We ran revTPSS on terbium iron garnet (TbIG) and found that its isotropic shear modulus is 67.9 GPa, its isotropic Young's modulus is 178 GPa, its isotropic Poisson's ratio is 0.313, its elastic constant C11 is 252 GPa, its elastic constant C12 is 112 GPa and its elastic constant C13 is 112 GPa. When bcc Fe (space group Im-3m) is calculated with r2SCAN+rVV10, the elastic constant C33 is 233 GPa, the elastic constant C44 is 104 GPa and the elastic constant C66 is 104 GPa. In the lab, Fe (Im-3m) shows a C44 of 116 GPa (α (ferrite), single crystal). When K2CuGa3Se6 (space group No. 15) is calculated with RPBE, the volume is 28.9 Å³/atom. As measured, it has a volume of 26.18 Å³/atom (293 K, diffraction). When CaBi2 (space group No. 63) is calculated with revPBE+D3, the volume is 29.2 Å³/atom. As measured, it has a volume of 30.82 Å³/atom (diffraction). We ran DFT-PBE on rocksalt thulium monoarsenide and found that its volume is 23.6 Å³/atom. In experiments on TmAs (Fm-3m), the volume is 23.28 Å³/atom (diffraction). We ran PBE0 on Rh2S3 (space group Pbcn) and found that its calculated least direct gap is 1.84 eV. Experiment gives Rh2S3 (Pbcn) a band gap of 0.8 eV (300 K, thermal activation). When rocksalt strontium monoselenide (space group No. 225) is calculated with PET-OMat, Reuss's bound at 300 K, on a structure that the potential relaxed and DFT didn't, the bulk modulus is 39 GPa. In the lab, it shows a bulk modulus of 45.2 GPa (powder). We ran r2SCANh on B20 RuGe (space group No. 198) and found that its calculated band gap is 0.60 eV. Experimentally, RuGe (P213) has a band gap of 0.15 eV (B20 cubic, ceramic, electrical resistivity).